Simulation summary

Ba2AlTaO6 [Fm-3m]
functional: DFT-PBEsol
crystallographic density Dx: 7.607 g/cm3
mean nearest-neighbour distance: 2.146 Å
a-axis lattice constant: 7.964 Å
average of the 6 shortest interatomic distances from the Al site: 1.974 Å

cubic PbZrO3
functional: DFT-PBEsol
crystallographic density Dx: 8.104 g/cm3
mean nearest-neighbour distance: 2.242 Å
a-axis lattice constant: 4.140 Å
average of the 6 shortest interatomic distances from the Zr site: 2.070 Å
expt.: density = 7.9826 g/cm³ (cubic perovskite, 520 K, X-ray density from lattice constant), a = 4.161 Å (cubic perovskite, 520 K)

Rh2O3(II)-type In2O3
functional: DFT-PBEsol
crystallographic density Dx: 7.447 g/cm3
mean nearest-neighbour distance: 2.146 Å
a-axis lattice constant: 7.977 Å
unit cell dimension b: 5.528 Å
lattice parameter c: 5.615 Å
shortest In nearest-neighbor distance: 2.140 Å
expt.: a = 7.929, b = 5.482, c = 5.59 Å (powder, on the paper's own axes); In2O3 (D5_3, Ia-3): density = 7.179 g/cm³

WSn2NbS8 [P3m1]
functional: PBE+D3(BJ)
crystallographic density Dx: 5.367 g/cm3
mean nearest-neighbour distance: 2.517 Å
a-axis lattice constant: 3.400 Å
lattice parameter c: 23.82 Å
average of the 6 shortest interatomic distances from the Nb site: 2.489 Å

cubic LaAlO3 [Pm-3m], -0.8% (001) biaxial strain
functional: DFT (LDA)
crystallographic density Dx: 6.835 g/cm3
mean nearest-neighbour distance: 2.016 Å
shortest center-to-vertex distance in the La coordination polyhedron: 2.627 Å
distance from lanthanum to the furthest atom in its first coordination sphere: 2.645 Å
strain along the (001) plane normal: 0.583 %
expt.: unstrained LaAlO3 (pseudocubic perovskite, R-3c): density = 6.51 g/cm³ (single crystal, 298 K)

GeGa4Te7 [P-3m1]
functional: rev-vdW-DF2
crystallographic density Dx: 6.472 g/cm3
mean nearest-neighbour distance: 2.832 Å
average of the 6 shortest interatomic distances from the Ga site: 2.895 Å

Cs2AgSbBr6 double perovskite [Fm-3m]
functional: DFT-r2SCAN
crystallographic density Dx: 4.569 g/cm3
mean nearest-neighbour distance: 3.037 Å
a-axis lattice constant: 11.23 Å
average of the 2 shortest interatomic distances from the Br site: 2.808 Å
expt.: a = 11.158 Å (single crystal, single-crystal X-ray diffraction)

KLiO2 [P6_3/mmc]
functional: DFT-PBEsol
crystallographic density Dx: 2.454 g/cm3
mean nearest-neighbour distance: 2.036 Å
a-axis lattice constant: 4.103 Å
lattice parameter c: 7.244 Å
average distance from the O site to its first coordination shell: 1.533 Å

MnFePt2 [Pmmm]
functional: DFT-PBE
remark: not the ground state
crystallographic density Dx: 14.37 g/cm3
mean nearest-neighbour distance: 2.701 Å
a-axis lattice constant: 2.798 Å
unit cell dimension b: 3.683 Å
lattice parameter c: 5.617 Å
average of the 14 shortest interatomic distances from the Pt site: 2.873 Å

SiSe2 [P4_2/mnm]
functional: DFT-PBEsol
crystallographic density Dx: 4.901 g/cm3
mean nearest-neighbour distance: 2.406 Å
a-axis lattice constant: 5.944 Å
lattice parameter c: 3.569 Å
average of the 6 shortest interatomic distances from the Si site: 2.467 Å
expt.: SiSe2 (Ibam): density = 3.65 g/cm³

Co3Cu4Ti [P3m1]
functional: DFT-PBEsol
crystallographic density Dx: 8.649 g/cm3
mean nearest-neighbour distance: 2.476 Å
a-axis lattice constant: 2.508 Å
lattice parameter c: 16.87 Å
average of the 12 shortest interatomic distances from the Ti site: 2.620 Å

fluorite-type SiO2 [Fm-3m]
functional: DFT-PBE
crystallographic density Dx: 4.152 g/cm3
mean nearest-neighbour distance: 1.984 Å
a-axis lattice constant: 4.581 Å
shortest Si nearest-neighbor distance: 1.984 Å
expt.: SiO2 (hexagonal): density = 2650 kg/m³ (298 K)

CoRuCuAl [I-4m2]
functional: DFT-PBEsol
crystallographic density Dx: 8.522 g/cm3
mean nearest-neighbour distance: 2.556 Å
a-axis lattice constant: 3.747 Å
lattice parameter c: 6.952 Å
average of the 12 shortest interatomic distances from the Ru site: 2.587 Å

La2MnN2Cl2 [I4/mmm]
functional: DFT-PBEsol
crystallographic density Dx: 5.914 g/cm3
mean nearest-neighbour distance: 2.418 Å
a-axis lattice constant: 3.924 Å
lattice parameter c: 15.74 Å
average of the 4 shortest interatomic distances from the La site: 2.536 Å

MgCdIn4O8 [F-43m]
functional: DFT-PBE
crystallographic density Dx: 6.175 g/cm3
mean nearest-neighbour distance: 2.159 Å
a-axis lattice constant: 9.200 Å
average of the 6 shortest interatomic distances from the In site: 2.215 Å

stannite-type Cu2FeSnSe4
functional: DFT-PBEsol
remark: not the ground state
crystallographic density Dx: 5.766 g/cm3
mean nearest-neighbour distance: 2.401 Å
a-axis lattice constant: 5.668 Å
lattice parameter c: 11.07 Å
average of the 4 shortest interatomic distances from the Fe site: 2.361 Å
expt.: density = 5.6 g/cm³ (tetragonal), a = 5.705 Å (tetragonal)

CuPdSn [I4/mmm]
functional: DFT-PBE
crystallographic density Dx: 9.295 g/cm3
mean nearest-neighbour distance: 2.684 Å
a-axis lattice constant: 3.878 Å
lattice parameter c: 13.72 Å
average of the 9 shortest interatomic distances from the Pd site: 2.720 Å

SrTl [Pm-3m]
functional: DFT-PBE
remark: doubtful
crystallographic density Dx: 6.955 g/cm3
mean nearest-neighbour distance: 3.564 Å
average of the 8 shortest interatomic distances from the Tl site: 3.564 Å

Hf2N2S [P-3m1]
functional: DFT-PBEsol
crystallographic density Dx: 9.982 g/cm3
mean nearest-neighbour distance: 2.235 Å
a-axis lattice constant: 3.553 Å
lattice parameter c: 6.345 Å
shortest Hf nearest-neighbor distance: 2.098 Å

HfSnSe4 [P2/m]
functional: PBE+D3(BJ)
crystallographic density Dx: 6.731 g/cm3
mean nearest-neighbour distance: 2.689 Å
a-axis lattice constant: 6.024 Å
unit cell dimension b: 3.754 Å
lattice parameter c: 6.690 Å
β angle of the conventional unit cell: 91.53 degrees

AuCrTe2 [P-3m1]
functional: DFT-PBE
crystallographic density Dx: 8.772 g/cm3
mean nearest-neighbour distance: 2.848 Å
a-axis lattice constant: 4.321 Å
lattice parameter c: 5.902 Å
average of the 6 shortest interatomic distances from the Te site: 2.902 Å

MgZn2O3 [P3m1], P3m1 ordered phase, 17% dissimilar pairs
functional: DFT-PBEsol
crystallographic density Dx: 4.745 g/cm3
mean nearest-neighbour distance: 1.972 Å
a-axis lattice constant: 3.253 Å
lattice parameter c: 15.51 Å

Hf3SiGe2O12 [P2]
functional: DFT-PBE
crystallographic density Dx: 4.195 g/cm3
mean nearest-neighbour distance: 1.775 Å
a-axis lattice constant: 5.743 Å
unit cell dimension b: 6.255 Å
lattice parameter c: 9.936 Å
β angle of the conventional unit cell: 92.54 degrees

TiW3Si8 [Immm]
functional: DFT-r2SCAN
crystallographic density Dx: 8.427 g/cm3
mean nearest-neighbour distance: 2.606 Å
a-axis lattice constant: 4.541 Å
unit cell dimension b: 7.872 Å
lattice parameter c: 9.084 Å
average of the 10 shortest interatomic distances from the Ti site: 2.610 Å